Compound  Symmetry  Case  measured  Functional  Remark  Highest optical phonon frequency at Γ [cm-1]
Cu₂S₄W  -  freestanding sheet  -  PBEsol  without LO-TO splitting  455
ordered K₀.₅Na₀.₅H  P4/mmm  -  -  PET-OMat-S (machine-learned potential)  without LO-TO splitting  796
Sb₂Te₃  -  freestanding sheet  -  MACE-MPA-0+D3(BJ) (machine-learned potential)  without LO-TO splitting  179
Zr2AgIn  P4mm  -  -  LDA  without LO-TO splitting  189
Cl₂Hg  R3̄m  -  -  rev-vdW-DF2  without LO-TO splitting  210
PtSiTi  Pnma  -  -  r2SCAN  without LO-TO splitting  449
ordered MgZr₀.₅Ti₀.₅O₃  P4/mmm  -  -  r2SCAN+rVV10  without LO-TO splitting  917
AlInNSb  P3m1  [0001] axis strained uniaxially by +1%  -  LDA  without LO-TO splitting  659
OZn  -  -  highest zone-centre phonon = 551.7 cm⁻¹ (single crystal, 10 K, inelastic neutron scattering)  PBEsol  without LO-TO splitting  535
CCrNW  P3m1  -  -  PBEsol  without LO-TO splitting  726
SiC  R-3m  +0.8% uniaxial strain along [11-20]  unstrained SiC (3-layer polytype, F-43m): highest zone-centre phonon = 795 cm⁻¹ (Raman)  GFN1-xTB (tight binding)  without LO-TO splitting  832
ordered AlSb₀.₅As₀.₂₅P₀.₂₅  P4̄2m  -  -  PBE  without LO-TO splitting  366
zincblende MgS  -  [111] axis strained uniaxially by +0.75%  unstrained MgS (Fm-3m): highest zone-centre phonon = 240 cm⁻¹ (infrared spectroscopy)  r2SCAN  without LO-TO splitting  335
S₃W  P4/nmm  -  -  r2SCAN  without LO-TO splitting  541
Cl₂CsI  R3̄m  +3% shear deformation between [0001] and [11̄00]  -  PBEsol  without LO-TO splitting  264
CuGaN₂Rb  P4̄m2  -  -  PET-OMat-S (machine-learned potential)  without LO-TO splitting  450
ordered PbHf₀.₅Ti₀.₅O₃  Pmm2  -  -  PBEsol  without LO-TO splitting  725
ordered MgPbSe₀.₅Te₁.₅  Fmm2  -  -  PET-OMAD-S (machine-learned potential)  without LO-TO splitting  258
Ge₂HfO₁₀Zr₂  R3̄m  -  -  MACE-MPA-0 (machine-learned potential)  without LO-TO splitting  595
ordered Nb₀.₅Ta₀.₅Mo  Fm3̄m  -  -  PBEsol  without LO-TO splitting  251
cubic KO₃Ta  -  (001) in-plane biaxial strain of -3.6%  unstrained KO3Ta (Pm-3m): highest zone-centre phonon = 546 cm⁻¹ (single crystal, 300 K, hyper-Raman scattering)  LDA  without LO-TO splitting  732
rock-salt TiC  Fm-3m  at 6 GPa  -  PBE  without LO-TO splitting  537
half-Heusler ZrNiSn  F-43m  -2% biaxial strain in the (001) plane  -  PET-MAD-S 1.6 (machine-learned potential)  without LO-TO splitting  235
LiMg₂Pt  Fm3̄m  (001) in-plane biaxial strain of +1%  -  r2SCAN  without LO-TO splitting  368